DFT results

compound; symmetry; system; functional; result; expt.
AuCuSn2; P-3m1; -; DFT (PBE); "elastic constant C13 53.91 GPa; elastic constant C33 138.4 GPa; elastic constant C44 38.69 GPa"; -
orthorhombic BiSbO4 (bismuth antimonate); Cmmm; +1.6% [001] uniaxial strain; DFT (PBE); static permittivity 24.7; unstrained BiSbO4 (C2/c): static permittivity = 20.1 (powder, dielectric measurement at 1 MHz)
tetragonal Sn3GeO8; I-42m; -; rigid-ion Morse (force field); volume 11.2 Å³ per atom; -
KLaTi2O6; I-42m; -1.5% biaxial strain in the (001) plane; PET-OMat-S (machine-learned potential); "energy relative to the unstrained cell 5.266 meV/atom; mean in-plane stress, positive in tension -4.712 GPa"; -
MnP-type nickel germanide; -; -; PET-OMat-S (machine-learned potential); "shear modulus (Hill average) 50.79 GPa; Young's modulus (Hill average) 135.2 GPa; Poisson's ratio (Hill average) 0.331; longitudinal speed of sound in a polycrystal 5.011 km/s; transverse speed of sound in a polycrystal 2.521 km/s; elastic Debye temperature 352.2 K"; -
cubic Co2MoAl; Fm-3m; -; DFT (PBEsol); "density 8.131 g/cm³; mean distance to the nearest neighbour 2.518 Å; lattice constant a 5.816 Å; mean distance from the Mo site to its 8 nearest neighbours 2.518 Å"; -
perite PbBiO2Cl; -; -3% biaxial strain parallel to (100); DFT (PBEsol); "lattice constant a 5.699 Å; lattice constant b 11.88 Å; lattice constant c 5.401 Å; density 8.785 g/cm³; mean distance to the nearest neighbour 2.443 Å; shortest distance from Cl to its first shell of neighbours 3.157 Å"; "PbBiO2Cl (Cmcm): a = 5.627, b = 12.425, c = 5.575 Å (diffraction, on the paper's own axes); unstrained PbBiO2Cl (perite, Cmcm): density = 8.24 g/cm³ (X-ray cell)"
GaB3N2P2; P3m1; -; DFT (PBEsol); "density 3.929 g/cm³; mean distance to the nearest neighbour 1.799 Å; lattice constant a 3.046 Å; lattice constant c 10.11 Å; mean distance from the Ga site to its 4 nearest neighbours 1.916 Å"; -
monoclinic Ag3Cu3Sn2; Pm; -; PET-OMat-S (machine-learned potential); bulk modulus 86 GPa; -
gamma-TiCu; P4/nmm; -; AM05; "density of states within about 0.2 eV of the Fermi level 0.592 states/eV per atom; mean Fermi velocity 3.785 10⁵ m/s"; -
monoclinic Ga4HfGeSi2O14; Cm; -; rSCAN; mean electron mass 0.38 electron masses; -
rhombohedral MgZn4S5; R3m; +1.5% biaxial strain parallel to (0001); r2SCAN meta-GGA; calculated smallest direct gap 2.712 eV; -